Computed values

LAK predicts that GaYN2 (P-4m2) has a direction-averaged hole mass m_h (harmonic mean) of 1.503 m₀, a Voigt–Reuss–Hill shear modulus of 38.14 GPa, a Hill-averaged Young's modulus of 104.5 GPa, a C11 of 216.0 GPa and a C12 of 56.97 GPa.

TPSS predicts that ordered Ga0.5Al0.5P0.5Sb0.5 (Pmm2) has a direction-averaged hole mass m_h (harmonic mean) of 0.163 m₀, a Voigt–Reuss–Hill shear modulus of 37.01 GPa, a Hill-averaged Young's modulus of 92.70 GPa, a Poisson's ratio ν_H in the Hill approximation of 0.252 and a Vickers hardness H_V from an empirical formula of 5.589 GPa.

r²SCAN gives K3P (Fm-3m) (remark: doubtful) a direction-averaged hole mass m_h (harmonic mean) of 1.297 m₀.

PBE predicts that ZB GaAs (under biaxial strain of -1.5% in the (111) plane) (remark: doubtful: the gap is so narrow that the bands may be inverted) has a direction-averaged hole mass m_h (harmonic mean) of 0.047 m₀. As measured, unstrained GaAs (F-43m) has a hole mass of 0.45 m_e (valence band mass).

PBE gives rock-salt CaS ((001) biaxial strain, ε_∥ = +1.5%, ε_⊥ = 0) a direction-averaged hole mass m_h (harmonic mean) of 0.512 m₀, a strain energy E_s of 4.590 meV per atom and a mean in-plane stress (negative in compression) of 1.995 GPa.

SCAN predicts that K2Te (Fm-3m) (+2% uniaxial strain along [001], other dimensions held) (remark: doubtful) has a direction-averaged hole mass m_h (harmonic mean) of 6.183 m₀.

r²SCAN gives 2H-ZnS a direction-averaged hole mass m_h (harmonic mean) of 0.481 m₀. Measurements on it find a hole mass of 0.49 m_e (in the basal plane, top).

PBEsol gives α-BeSO4 (under biaxial strain of +1.2% in the (001) plane) (remark: doubtful) a direction-averaged hole mass m_h (harmonic mean) of 4.974 m₀.

PBEsol gives InAlN2 (R3m) (+0.8% biaxial strain in the (0001) plane) a direction-averaged hole mass m_h (harmonic mean) of 0.327 m₀, a strain energy E_s of 1.700 meV per atom and a mean in-plane stress (negative in compression) of 2.630 GPa.

PBE predicts that antifluorite Li2Te (+2.4% [111] uniaxial strain) has a direction-averaged hole mass m_h (harmonic mean) of 0.478 m₀, a strain energy E_s of 1.866 meV per atom and a uniaxial normal stress (compression negative) of 1.146 GPa.

PBEsol predicts that cubic CdF2 has a direction-averaged hole mass m_h (harmonic mean) of 2.744 m₀, a Voigt–Reuss–Hill shear modulus of 31.65 GPa, a Hill-averaged Young's modulus of 86.63 GPa, a C11 of 182.1 GPa and a C12 of 73.40 GPa. When it is measured, the shear modulus is 32.62 GPa (fluorite, 295 K, Hill average of single-crystal constants, ultrasonic pulse), the C11 is 182.7 GPa (fluorite, single crystal, 300 K, ultrasonic) and the C12 is 67 GPa (cubic).

PBEsol gives Na2HI (P4/mmm) a direction-averaged hole mass m_h (harmonic mean) of 1.176 m₀, a Voigt–Reuss–Hill shear modulus of 10.34 GPa, a Hill-averaged Young's modulus of 25.91 GPa, a maximum zone-centre vibrational frequency of the computational cell of 389.7 cm⁻¹, a Poisson's ratio ν_H in the Hill approximation of 0.253 and a polycrystalline longitudinal sound velocity of 3.421 km/s.

PBEsol gives CsCl-type CsBr (Pm-3m) (at 4 GPa) a direction-averaged hole mass m_h (harmonic mean) of 0.791 m₀, a Voigt–Reuss–Hill shear modulus of 17.62 GPa, a Hill-averaged Young's modulus of 45.27 GPa, a C11 of 51.68 GPa and a C12 of 26.62 GPa. In the lab, CsBr (CsCl type, Pm-3m) at ambient pressure shows a C12 of 8.27 GPa (single crystal, 286 K, adiabatic). In the lab, CsBr (Pm-3m) at ambient pressure shows a Young's modulus of 22.7 GPa (polycrystal, 260 K, Hill average computed from single-crystal elastic constants) and a C11 of 30.97 GPa (single crystal, 295 K). In the lab, CsBr (cubic, Pm-3m) at ambient pressure shows a shear modulus of 8.8 GPa (polycrystal, 293 K).

AM05 predicts that GaB2N2P (I-4m2) (using the AlB2N2P cell parameters) has a direction-averaged hole mass m_h (harmonic mean) of 0.326 m₀.

PBE predicts that BeZnSe2 (R3m) has a direction-averaged hole mass m_h (harmonic mean) of 0.337 m₀.

PBEsol predicts that SnSiO4 (I-4) (-2.4% uniaxial strain along [001]) (remark: doubtful) has a direction-averaged hole mass m_h (harmonic mean) of 4.300 m₀.

LDA gives cubic Na3Sb (Fm-3m) a direction-averaged hole mass m_h (harmonic mean) of 0.170 m₀, a Voigt–Reuss–Hill shear modulus of 13.10 GPa, a Hill-averaged Young's modulus of 33.66 GPa, a C11 of 30.73 GPa and a C12 of 23.77 GPa.

PBE predicts that ordered Cd0.5Zn0.5Se (P-4m2) has a direction-averaged hole mass m_h (harmonic mean) of 0.191 m₀.

r2SCAN+D3(BJ) gives rock-salt SrSe (-2.4% [110] uniaxial strain) a direction-averaged hole mass m_h (harmonic mean) of 0.460 m₀, a strain energy E_s of 4.068 meV per atom and a uniaxial normal stress (compression negative) of -1.649 GPa.

PBEsol gives half-Heusler NiLuSb (remark: doubtful: the gap is so narrow that the bands may be inverted) a direction-averaged hole mass m_h (harmonic mean) of 0.240 m₀. When NiLuSb (F-43m) is measured, the hole mass is 1.2 m_e (300 K, density-of-states mass).

BLYP predicts that MgS (P6_3mc) has a direction-averaged hole mass m_h (harmonic mean) of 0.794 m₀.

PBEsol gives ordered Sc0.5Al0.5N (P3m1) (using the GaAlN2 cell parameters) a direction-averaged hole mass m_h (harmonic mean) of 1.838 m₀.

r2SCAN+D3(BJ) predicts that ordered Ga0.5Al0.5N (Pmc2_1) has a direction-averaged hole mass m_h (harmonic mean) of 0.624 m₀.

GLLB-SC predicts that antifluorite K2S (remark: doubtful) has a direction-averaged hole mass m_h (harmonic mean) of 4.258 m₀.

TPSS gives ZnSr2N2 (I4/mmm) (using the Ca2ZnN2 cell parameters) a direction-averaged hole mass m_h (harmonic mean) of 0.611 m₀.

r²SCAN predicts that rock-salt CsF (Fm-3m) (at 6 GPa) has a direction-averaged hole mass m_h (harmonic mean) of 1.485 m₀.

optB86b-vdW gives α-B (under biaxial strain of -1% in the (0001) plane) a direction-averaged hole mass m_h (harmonic mean) of 0.279 m₀, a strain energy E_s of 2.683 meV per atom and a mean in-plane stress (negative in compression) of -5.866 GPa. Measurements on unstrained B (β-rhombohedral, R-3m) find a hole mass of 1.8 m_e.

r2SCAN+D3(BJ) gives Al2InN3 (I-4m2) (remark: doubtful) a direction-averaged hole mass m_h (harmonic mean) of 0.561 m₀.

LDA predicts that Rb4IF3 (Pm-3m) has a direction-averaged hole mass m_h (harmonic mean) of 0.778 m₀, a Voigt–Reuss–Hill shear modulus of 10.12 GPa, a Hill-averaged Young's modulus of 26.19 GPa, a maximum zone-centre vibrational frequency of the computational cell of 201.6 cm⁻¹, a Poisson's ratio ν_H in the Hill approximation of 0.294 and a polycrystalline longitudinal sound velocity of 3.095 km/s.

PBEsol predicts that c-BN has a direction-averaged hole mass m_h (harmonic mean) of 0.518 m₀.

PBEsol predicts that B1 KH has a direction-averaged hole mass m_h (harmonic mean) of 1.090 m₀, a Voigt–Reuss–Hill shear modulus of 11.17 GPa, a Hill-averaged Young's modulus of 26.79 GPa, a C11 of 32.21 GPa and a C12 of 6.17 GPa.

LDA predicts that zinc-blende SiGe (F-43m) (at 1.5 GPa) has a direction-averaged hole mass m_h (harmonic mean) of 0.169 m₀.